Calculated properties

According to RPBE, Y2O2Te (space group I4/mmm) has an atomic volume of 19.9 Å3/atom.

At the PBEsol+U level, tetragonal MnCaF4 (space group No. 140) (under biaxial strain of -1.2% in the (001) plane) shows a magnetic moment of 0.83 μB/atom.

According to WC, an isolated sheet of GeSb2Te4 has a computed bandgap of 0.40 eV.

According to PBE+D3(BJ), tetragonal SbGa2N2As (space group No. 119) has an average DOS within approximately ±0.2 eV of the Fermi level of 0.293 states/eV per atom.

At the PBE+D3 level, rhombohedral Sb (space group No. 166) (under biaxial strain of +2.4% in the (0001) plane, other dimensions fixed) shows a min. optical phonon freq. at Γ (imag. as negative) of 93.49 cm-1.

According to GGA-PBE, beta-TaNO (+0.75% uniaxial deformation along [100]) (remark: doubtful) has a directionally averaged hole effective mass (harmonic mean) of 1.184 m_e.

According to PET-OMAD-S+D3(BJ) (machine-learned potential), HfTiI8 (space group P2) has an atomic volume of 34.0 Å3/atom.

According to DFT-LDA, hexagonal Co3Ti3Ge2Si (space group No. 189) (under biaxial strain of +1% in the (0001) plane, other dimensions fixed) has a magnetic moment of 0.09 μB/atom.

According to r2SCAN meta-GGA, CSi11 (space group P3m1) has a formation energy from the elements of 0.16 eV atom⁻¹.

Measurements on unstrained SnSb (phase not stated) find a band gap of 0 eV (a metal, no gap). At the SCAN level, NaCl-type SnSb (under biaxial strain of +3% in the (001) plane) shows a computed bandgap of 0.00 eV.

In the lab, PtMnSb (F-43m) shows an ordered moment of 4.02 μB (for Mn, XMCD sum rules). At the GGA-PBEsol level, cubic PtMnSb (space group No. 216) shows an average DOS within approximately ±0.2 eV of the Fermi level of 0.310 states/eV per atom, an average vF of 6.933 10⁵ m/s, a spin polarisation of the electronic states near the Fermi level of 67.12 % and a maximum local spin moment of 3.768 μB.

At the SCAN level, Ga2AlSbAs2 (space group Cm) (+2% biaxial strain in the (001) plane) shows a directionally averaged hole effective mass (harmonic mean) of 0.102 m_e.